DFT results

| Crystal | Space group | Theory | Remark | Incompressibility [GPa] | lab value |
|---|---|---|---|---|---|
| cubic tin dioxide | Pa-3, cubic | DFT-PBEsol | - | 212 | bulk modulus = 252 GPa (powder, multi-anvil X-ray diffraction) |
| NbV2 | Fd-3m, cubic | DFT-PBEsol | - | 200 | - |
| K2SnHfTeSe3 | Pm, monoclinic | SevenNet-l3i5 (machine-learned potential) | - | 28 | - |
| Hf2Zr4BC3 | C2 | DFT-PBEsol | doubtful: it relaxed to a cell whose proportions differ from the given one's by over 8% | 165 | - |